First-principles data

compound	symmetry	case	functional	remark	result	experiment
monoclinic AuNaRb3ICl2	Pm, no. 6	-	r2SCAN+D3(BJ)-ATM	-	ε(0) 7.0	-
orthorhombic TaHf3N4	Pmm2, no. 25	+0.75% strain applied along the [100] axis	DFT (r2SCAN)	-	λ 0.549; electron mean free path (EMFP) at room temperature 5.448 nm	-
rhombohedral AlNiPtLa	R3m, no. 160	-	vdW-DF-cx	-	mean atomic volume 19.4 Å^3/atom	-
tetragonal In2Pt2AgCd	P-4m2, no. 115	-	DFT (PBEsol)	-	E_f -0.25 eV atom⁻¹	-
cubic Zn2Mn6CN	Fm-3m, no. 225	-	DFT (PBEsol)	-	degree of spin polarisation around EF -17.40 %; arithmetic mean of the Voigt and Reuss shear moduli 119.5 GPa; VRH-averaged elastic modulus E 303.3 GPa; maximum zone-centre phonon frequency ω_max of the modelled cell 734.5 cm-1; mixing energy relative to Mn3ZnC and Mn3ZnN in the Pm-3m structure 0.697 meV/atom; Poisson's ratio (Hill) 0.269	-
Ti2Al3	P4/m	-	DFT (PBEsol)	-	bulk elastic modulus 116 GPa	-
tetragonal TlCs4I4Cl	I4, no. 79	+0.8% strain applied along the [100] axis	hybrid DFT (HSE06)	-	calculated minimum direct band gap 4.691 eV; total energy per atom referenced to zero strain 0.162 meV/atom; applied uniaxial stress (σ > 0 for tension) 0.118 GPa	-
hexagonal AlAgY	P-6m2, no. 187	-	hybrid DFT (HSE06)	-	density of electronic states g(E) within roughly 0.4 eV on either side of the Fermi level 0.431 states/eV per atom	-
trigonal Sn2ZrS3Se3	P3m1, no. 156	+1.5% strain applied along the [11-20] axis	DFT-LDA	-	mean atomic volume 23.1 Å^3/atom	-
Nb5Al	Cmmm	-	r2SCAN+D3(BJ)-ATM	-	E_f -0.13 eV atom⁻¹	-
monoclinic RhAl2	C2/m, no. 12	-	DFT (r2SCAN)	-	E_f -0.65 eV atom⁻¹	-
tetragonal IrSc2	I4/mmm, no. 139	-	DFT (r2SCAN)	-	density of electronic states g(E) within roughly 0.2 eV on either side of the Fermi level 0.792 states/eV per atom; average vF 3.467 10⁵ m/s; directionally averaged bare plasma frequency 3.970 eV; intraband plasma energy for polarisation parallel to the basal plane 2.983 eV; ωp ∥ c 5.430 eV; direction-averaged ρλ 13.33 10⁻¹⁶ Ω m²	-
rhombohedral ZnCo4V3	R-3m, no. 166	-	MACE-MPA-0 (machine-learned potential)	without LO-TO splitting	ω_max(Γ) 241 cm-1	-
tetragonal Al2ZnCu4Zr	P4/mmm, no. 123	-	DFT (PBEsol)	-	second-order elastic constant C33 178.0 GPa; second-order elastic constant C44 77.79 GPa; Poisson's ratio (Hill) 0.302; longitudinal wave speed cL in a polycrystal 5.537 km/s; transverse elastic wave velocity in the polycrystal 2.947 km/s; elastic-constant Debye temperature TD 408.3 K	-
tetragonal Mn3Al2Hf	P4/mmm, no. 123	[100], [001] shear strain component = +1.8%	MACE-MPA-0 (machine-learned potential)	-	total energy per atom referenced to zero strain 1.330 meV/atom; shear stress τ 1.661 GPa	-
Ba4Tl3InBi4	Cm	-	hybrid DFT (HSE06)	-	calculated band gap 0.94 eV	-
monoclinic Cd2SiO4	C2/m, no. 12	-	r2SCANh	-	mean atomic volume 10.7 Å^3/atom	-
orthorhombic In2Mg2I3BrCl2	Fmmm, no. 69	-	hybrid DFT (HSE06)	-	crystal density 4.196 g/cm^3; mean nearest-neighbour (NN) spacing 2.860 Å; lattice parameter along the a axis 9.637 Å; lattice constant b 11.24 Å; c-axis length 11.83 Å; average distance between Br and its 2 nearest neighbours 2.691 Å	-
monoclinic Sn4S2SeTe	Cm, no. 8	-	DFT (r2SCAN)	doubtful	electron effective mass m* 0.31 mₑ	-
rock-salt BaO	Fm-3m, no. 225	-	DFT (r2SCAN)	-	mean atomic volume 21.3 Å^3/atom	-
C2F6O3	P-1	-	rVV10	-	mean atomic volume 12.1 Å^3/atom	volume = 12.73 Å³/atom (diffraction)
PbSnS2	Pmc21	-	rVV10	-	mean atomic volume 26.5 Å^3/atom	-
trigonal Mg5CaP4	P-3m1, no. 164	-	DFT (PBEsol)	-	bulk elastic modulus 62 GPa	-
rhombohedral PtMnH6	R-3, no. 148	-	hybrid DFT (HSE06)	-	maximum zone-centre phonon frequency ω_max of the modelled cell 2208 cm-1; largest local magnetic moment (spin contribution) 4.197 μB	-
cubic TeN2	Fd-3m, no. 227	keeping the WN2 lattice	hybrid DFT (HSE06)	-	calculated band gap 0.67 eV	-
cubic InPdTiLi	F-43m, no. 216	-	PET-OMAD-S (machine-learned potential)	-	arithmetic mean of the Voigt and Reuss shear moduli 44.81 GPa; VRH-averaged elastic modulus E 118.4 GPa; second-order elastic constant C11 139.2 GPa; second-order elastic constant C12 95.69 GPa; second-order elastic constant C44 72.33 GPa; Poisson's ratio (Hill) 0.321	-
tetragonal GaW2Ta	P4/mmm, no. 123	keeping the TaV2Ga lattice	hybrid DFT (HSE06)	-	calculated band gap 0.00 eV	-
orthorhombic InCu2La2	Immm, no. 71	-	hybrid DFT (HSE06)	-	E_f -0.38 eV atom⁻¹	-
tetragonal Al2AgRu3Ti2	I-4m2, no. 119	-	DFT-LDA	-	density of electronic states g(E) within roughly 0.2 eV on either side of the Fermi level 0.412 states/eV per atom	-
Zn3Ga2	P-3m1	-	hybrid DFT (HSE06)	-	calculated band gap 0.00 eV	-
W5Mo	P4/mmm	on the lattice of Nb5Mo	DFT (PBEsol)	-	wavenumber of the lowest-lying optical phonon at the Brillouin zone centre (negative if imaginary) 81.15 cm-1	-
BaCa4Cd	P4/mmm	-	hybrid DFT (HSE06)	-	density of electronic states g(E) within roughly 0.4 eV on either side of the Fermi level 0.877 states/eV per atom	-